When orthorhombic Ir$_5$Ca$_2$B$_4$ in No. 69 is calculated with DFT-PBE, the formation energy is -0.6 eV/atom.
We ran DFT-r2SCAN on tetragonal CdBa$_2$As$_2$ in No. 139 and found that its formation energy is -1.0 eV/atom.
We ran DFT-PBE on B2 NiSi and found that its formation energy is -0.3 eV/atom. In experiments on NiSi (Pnma), the formation enthalpy is -86.3 kJ/mol.
When MnNbI4Cl2 in C2 is calculated with r2SCAN+U+rVV10, the formation energy is -0.9 eV/atom.
We ran r2SCAN+rVV10 on NbO2F in Pmma and found that its formation energy is -3.1 eV/atom.
When RbTiF5 in R32 is calculated with r2SCAN+U, the formation energy is -3.5 eV/atom.
We ran DFT-r2SCAN on cubic RuNiP in No. 216 and found that its formation energy is -0.6 eV/atom.
We ran DFT-PBE on RbAgO2 in Cmcm and found that its formation energy is -0.7 eV/atom.
When tetragonal Ag$_4$CuMg$_4$Gd in No. 83 is calculated with DFT-r2SCAN, the formation energy is -0.1 eV/atom.
We ran DFT-r2SCAN on orthorhombic FeLa$_2$N$_3$ in No. 71 and found that its formation energy is -1.2 eV/atom.
When tetragonal BiPrBa$_4$Se$_4$ in No. 139 is calculated with DFT-PBE, the formation energy is -1.8 eV/atom.
We ran r2SCAN+rVV10 on orthorhombic ThCl$_2$F$_2$ in No. 71 and found that its formation energy is -3.5 eV/atom.
We ran DFT-r2SCAN on cubic AlNi$_{16}$Co$_6$Y$_6$ in No. 225 and found that its formation energy is -0.3 eV/atom.
When tetragonal CrLiGeO$_4$ in No. 91 is calculated with r2SCAN+U, the formation energy is -2.2 eV/atom.
We ran DFT-r2SCAN on monoclinic V$_2$SrO$_6$ in No. 12 and found that its formation energy is -2.8 eV/atom.
We ran DFT-r2SCAN on orthorhombic BeCaPN$_3$ in No. 33 and found that its formation energy is -1.2 eV/atom.